Computed values

Formula, Space group, System, Functional, Remark, Result, measured
MnP-type WP, -, +0.5% [100] uniaxial strain, GGA-PBE, -, cell parameter a 5.783 Å; cell length b 3.266 Å; lattice parameter c 6.239 Å; density ρ 12.11 g/cm^3; avg. NN distance rNN 2.477 Å; minimum first-shell coordination distance d_min of W 2.477 Å, "WP (MnP-type orthorhombic, Pnma): a = 5.722, b = 3.243, c = 6.211 Å (300 K, Pnma setting, powder X-ray diffraction, on the paper's own axes); unstrained WP (Pnma): density 12.365 g/cm³ (X-ray)"
cubic BaZrO3, "Pm-3m, no. 221", "uniaxial [111] strain of +1.6%, laterally clamped", LDA, -, ΔE vs. the undeformed cell 3.051 meV per atom; stress along the uniaxial loading direction (positive for tension) 4.520 GPa, -
N3 Nb1 Ta1 Zr1, "C2/m, no. 12", -, PET-MAD-S 1.6 (machine-learned potential), -, formation energy from the elements -1.37 eV/atom, -
C2 Nb1 Ta1, "P4/mmm, no. 123", biaxially strained by +0.75% in the (110) plane, GGA-PBEsol, -, "DOS near EF (about ±0.2 eV) 0.336 states/eV per atom; Fermi velocity averaged over the Fermi surface 8.567 10⁵ m/s; ΔE vs. the undeformed cell 2.703 meV per atom; average in-plane normal stress (+ tensile, − compressive) 6.010 GPa", -
Mo3 S1 Se7 W1, -, "2D form, biaxial in-plane strain ε = +2%", PBE+SOC, doubtful, IP 5.40 eV, -
VSiC2, P63mc, on the lattice of TaSiC2, LAK, -, DOS near EF (about ±0.2 eV) 0.528 states/eV per atom, -
ZnHgSTe, P4/mmm, -, GGA-PBEsol, -, formation energy from the elements -0.08 eV/atom, -
Cd2 Li1, "P6/mmm, no. 191", -, PBE+D3(BJ), without LO-TO splitting, ω_max(Γ) 218 cm-1, -
Br4 K1 Sc1, "Cmmm, no. 65", applied [001]–[100] shear of +3%, GGA-PBE, -, harmonic average of the effective mass of holes over crystal directions 2.661 m_0; ΔE vs. the undeformed cell 1.629 meV per atom; σ_shear 0.471 GPa, -
S3 Sb4 Se1 Te2, -, "2D form, uniaxially strained by +1% along a shortest lattice vector", GGA-PBEsol, without LO-TO splitting, ω_max(Γ) 251 cm-1, -
S5 Ta1 V1, "I4mm, no. 107", at 4 gigapascals, GGA-PBE, -, DOS near EF (about ±0.2 eV) 0.522 states/eV per atom, -
hexagonal Ni2In, -, at 2 gigapascals, GGA-PBE, -, cell parameter a 4.300 Å; lattice parameter c 5.228 Å; density ρ 9.213 g/cm^3; avg. NN distance rNN 2.526 Å; minimum first-shell coordination distance d_min of In 2.482 Å; longest In bond length in the first coordination shell 2.806 Å, "Ni2In (ε, NiAs (B8) type, P63/mmc) at ambient pressure: a = 4.179, c = 5.131 Å (33.3 at.% In)"
Ag1 In2 Li1 Se4, "I-4, no. 82", -, WC, -, harmonic average of the effective mass of holes over crystal directions 0.292 m_0, -
Co1 Ge2 Ni3 Si2, "P4mm, no. 99", -, SCAN, doubtful: it includes the strain energy of another functional's geometry, formation energy from the elements -0.30 eV/atom, -
Cd3 Hg1 Se2 Te2, "Pmm2, no. 25", biaxially strained by -2% in the (001) plane, PBE+D3, -, "ΔE vs. the undeformed cell 2.577 meV per atom; average in-plane normal stress (+ tensile, − compressive) -0.697 GPa", -
chalcopyrite AgInSe2, "I-42d, no. 122", -, r²SCAN+D3(BJ), -, calculated direct band gap 0.412 eV, "band gap 1.24 eV (chalcopyrite, direct)"
Se3 Te1 W2, -, "2D form, biaxial in-plane strain ε = +1%", GGA-PBE, -, ΔE vs. the undeformed cell 2.408 meV per atom; average in-plane stress (tensile positive) 1.262 N/m, -
zinc-blende CdS, -, -, Stillinger-Weber (force field), -, atomic volume 24.8 Å3/atom, volume 24.81 Å³/atom (diffraction)
B1 Li1 S4 Si1, "I-4, no. 82", -, r²SCAN, -, formation energy from the elements -0.86 eV/atom, -
Mo3 W1, "P4/mmm, no. 123", -, GGA-PBE, -, DOS near EF (about ±0.2 eV) 0.549 states/eV per atom, -
Y3Sc2InN6, Cm, -, SevenNet-l3i5 (machine-learned potential), -, atomic volume 13.5 Å3/atom, -
Hg1 Mg1 Se2, "P3m1, no. 156", -2.25% [1-100] uniaxial strain, GGA-PBEsol, -, ΔE vs. the undeformed cell 1.707 meV per atom; stress along the uniaxial loading direction (positive for tension) -0.850 GPa, -
B2 CoFe, Pm-3m, -, r²SCAN+rVV10, -, magnetic moment 2.40 μB per atom, "saturation moment per atom 2.35 μB (CsCl type (B2), atomically ordered)"
Ba1 Hf1 O6 Sr1 Zr1, "P4/nmm, no. 129", -, HSE06@PBE, -, calculated VBM–CBM gap 5.27 eV, -